{"compound": "silver indium telluride (AgInTe₂)", "space_group": "I-42d, #122", "method": "QSGW", "minimum vertical gap Eg,dir in qsGW [eV]": 1.34, "expt.": "smallest direct gap 1.12 eV (300 K, absorption)"}
{"compound": "CuAu-ordered In₀.₅Ga₀.₅Sb", "method": "QSGW", "minimum vertical gap Eg,dir in qsGW [eV]": 0.51, "expt.": "In0.5Ga0.5Sb (alloy, F-43m): band gap 0.34 eV"}
{"compound": "wolframite-type scandium niobate", "space_group": "P2/c, #13", "method": "QSGW", "minimum vertical gap Eg,dir in qsGW [eV]": 6.68, "expt.": "band gap 4.8 eV (monoclinic wolframite-type, powder, UV-vis diffuse reflectance)"}
{"compound": "CaAl2Si2-type BaMg2As2", "space_group": "P-3m1", "method": "QSGW", "minimum vertical gap Eg,dir in qsGW [eV]": 2.83}
{"compound": "Ag₂HgSnTeSe₃", "space_group": "Cm, #8", "method": "QSGW", "minimum vertical gap Eg,dir in qsGW [eV]": 0.39}
{"compound": "CaSn(BO3)2", "space_group": "R-3", "method": "QSGW", "minimum vertical gap Eg,dir in qsGW [eV]": 8.91}
{"compound": "bismuth oxytelluride (Bi₂O₂Te)", "space_group": "I4/mmm, #139", "method": "QSGW", "minimum vertical gap Eg,dir in qsGW [eV]": 1.78}
{"compound": "chalcopyrite magnesium silicon phosphide", "space_group": "I-42d, #122", "method": "QSGW", "minimum vertical gap Eg,dir in qsGW [eV]": 2.61, "expt.": "band gap 2.2 eV"}
{"compound": "NaIrSe₂", "space_group": "P-3m1, #164", "method": "QSGW", "minimum vertical gap Eg,dir in qsGW [eV]": 2.12}
{"compound": "wurtzite-derived cadmium germanium nitride", "method": "QSGW", "minimum vertical gap Eg,dir in qsGW [eV]": 3.09}
{"compound": "ordered MgSe₀.₇₅S₀.₂₅", "space_group": "R3m, #160", "method": "QSGW", "minimum vertical gap Eg,dir in qsGW [eV]": 5.39}
{"compound": "BaBi₂O₄", "space_group": "C2/m, #12", "method": "QSGW", "minimum vertical gap Eg,dir in qsGW [eV]": 5.21}